[r2SCAN meta-GGA] ScTlSnBr6 (scandium thallium tin bromide) (space group #149), [1-100] axis strained uniaxially by -0.75%: lattice constant a = 7.327 Å, lattice constant c = 6.990 Å, density = 4.303 g/cm³, mean distance to the nearest neighbour = 2.770 Å, shortest distance from Sc to its first shell of neighbours = 2.664 Å, longest distance from Sc to its first shell of neighbours = 2.668 Å
[r2SCAN+D3(BJ)] InSb3STe5 (space group #8): lattice constant a = 20.39 Å, lattice constant b = 4.194 Å, lattice constant c = 7.349 Å, density = 6.115 g/cm³, mean distance to the nearest neighbour = 2.856 Å, β of the conventional cell = 96.28 °
[r2SCAN meta-GGA] diindium trioxide (In2O3) (space group #60), [010] axis strained uniaxially by +1.5%: lattice constant a = 7.928 Å, lattice constant b = 5.599 Å, lattice constant c = 5.592 Å, density = 7.430 g/cm³, mean distance to the nearest neighbour = 2.144 Å, shortest distance from O to its first shell of neighbours = 2.138 Å [observed: In2O3 (Pbcn): a = 7.929, b = 5.482, c = 5.59 Å (powder, on the paper's own axes); unstrained In2O3 (bcc, Ia-3): density = 7.18 g/cm³]
[r2SCAN meta-GGA] chalcopyrite ZnGeP2 (space group I-42d), +1% biaxial strain in the (110) plane: lattice constant a = 5.461 Å, lattice constant c = 10.84 Å, density = 4.110 g/cm³, mean distance to the nearest neighbour = 2.346 Å, shortest distance from Zn to its first shell of neighbours = 2.366 Å, longest distance from Zn to its first shell of neighbours = 2.379 Å [observed: unstrained ZnGeP2 (chalcopyrite, I-42d): a = 5.465, c = 10.771 Å (298 K), density = 4.175 g/cm³]